Calculated properties

1. Rb3BAs2 [C2/c], [001]–[010] shear strain: +1.8%: DFT-LDA calculated band gap 1.37 eV
2. B20 AlPt [P2_13], (111) plane strained biaxially by +0.8%: HSE06 hybrid DFT lowest optical phonon at the zone centre (negative if imaginary) 92.99 cm⁻¹
3. hafnium aluminum carbide (Hf2AlC) [C2/m]: rev-vdW-DF2 density of states within about 0.4 eV of the Fermi level 0.327 states/eV per atom
4. Ca2NF [Fd-3m]: r2SCAN meta-GGA mean electronic relative permittivity 4.033, long-wavelength refractive index (mean over directions) 2.008, birefringence (extraordinary less ordinary index) 0.000
5. GeSi5 [Imm2]: r2SCAN meta-GGA lattice constant a 3.872 Å, lattice constant b 11.61 Å, lattice constant c 5.472 Å, density 2.877 g/cm³, mean distance to the nearest neighbour 2.360 Å, shortest distance from Ge to its first shell of neighbours 2.391 Å
6. ZrS2 [R-3m], at 2 GPa: HSE06+D3(BJ) lowest optical phonon at the zone centre (negative if imaginary) 179.4 cm⁻¹
7. intermetallic Y2PdSn3 [Cm]: HSE06 hybrid DFT calculated band gap 0.00 eV
8. InB3N4 [P-4m2]: PET-OMat-S (machine-learned potential) shear modulus (Hill average) 184.1 GPa, Young's modulus (Hill average) 451.2 GPa, elastic constant C11 575.3 GPa, elastic constant C12 67.23 GPa, elastic constant C13 157.5 GPa, elastic constant C33 551.1 GPa
9. PbZrO3 [R-3]: HSE06 hybrid DFT (remark: doubtful: it relaxed to a cell whose proportions differ from the given one's by over 8%) calculated band gap 4.05 eV
10. indium gallium arsenide (In3GaAs4) [Amm2]: r²SCAN-L volume 28.8 Å³/atom
11. HfZrTaNb5S12 [P1]: TPSS mean electron mass 0.52 m_e
12. titanium vanadium indium carbide (TiVInC) [P-6m2]: HSE06 hybrid DFT energy of formation -0.64 eV/atom
13. rock-salt-derived NbMg2N3 [C2/m]: r2SCAN meta-GGA volume 10.4 Å³/atom
14. lutetium gold gallium sulfide (LuAu2GaS4) [I-4]: r2SCAN meta-GGA mean electron mass 0.23 m_e
15. yttrium titanium aluminum carbide (YTi2AlC) [P4/mmm]: rSCAN density of states within about 0.4 eV of the Fermi level 0.716 states/eV per atom
16. intermetallic IrRh2Ga3 [P4/mmm]: PBEsol+DMFT largest lasting moment of a d shell in the paramagnet 0.057 μB, largest instantaneous moment of a d shell 1.166 μB, mass enhancement of the quasiparticles 1.072
17. Al4BP5 [I-4m2]: DFT (PBEsol) volume 18.5 Å³/atom
18. MgZnO2 [P-4m2], at 20 GPa: DD-r²SCANH calculated band gap 5.33 eV; vs expt.: Mg0.5Zn0.5O (alloy): band gap = 4.5 eV (film, metastable solid solution)
19. SnInAgTeSe3 [P1]: HSE06 hybrid DFT mean distance from Se to its 3 nearest neighbours 2.624 Å
20. CeCuGe [P63/mmc], +0.8% biaxial strain in the (0001) plane: DFT (PBEsol) volume 19.7 Å³/atom; vs expt.: unstrained CeCuGe (P63/mmc): volume = 20.97 Å³/atom (diffraction)
21. MgGeN2 [I-42d]: PET-OMat-S (machine-learned potential) volume 12.1 Å³/atom
22. ilmenite-type NbNaO3 [R-3]: vdW-DF-cx energy of formation -2.68 eV/atom; vs expt.: NbNaO3 (orthorhombic perovskite, Pbcm): formation enthalpy = -1299 kJ/mol, or -2.692 eV/atom (powder, 298 K, oxide melt solution calorimetry with thermochemical cycle)
23. In2LiSbTe2 [I-4m2]: HSE06 hybrid DFT lowest optical phonon at the zone centre (negative if imaginary) 41.69 cm⁻¹
24. intermetallic HfRh2Zn [Pmmm]: rev-vdW-DF2 (remark: doubtful: it includes the strain energy of another functional's geometry) energy of formation -0.80 eV/atom